We ran DFT-PBEsol on Na2HgSnSe4 (I-4) (remark: doubtful) and found that its static ε$_r$ is 11.6.
When W2SeSTe2 (Pm, monoclinic) is calculated with optPBE-vdW, the cell volume per atom is 23.6 Å³ per atom.
We ran r2SCAN+SOC on SnVSSe$_3$ (#8) (fixed ZrSnSSe$_3$ cell) and found that its density of states within about 0.2 eV of the Fermi energy is 0.335 states/eV per atom, its largest on-site spin moment is 1.516 μ_B and its maximum absolute m$_{orb}$ over all atomic sites is 0.039 μ_B.
In the lab, CuBr (F-43m) shows a volume of 23.03 Å³/atom (diffraction). We ran LAK on gamma-copper(I) bromide and found that its cell volume per atom is 24.1 Å³ per atom.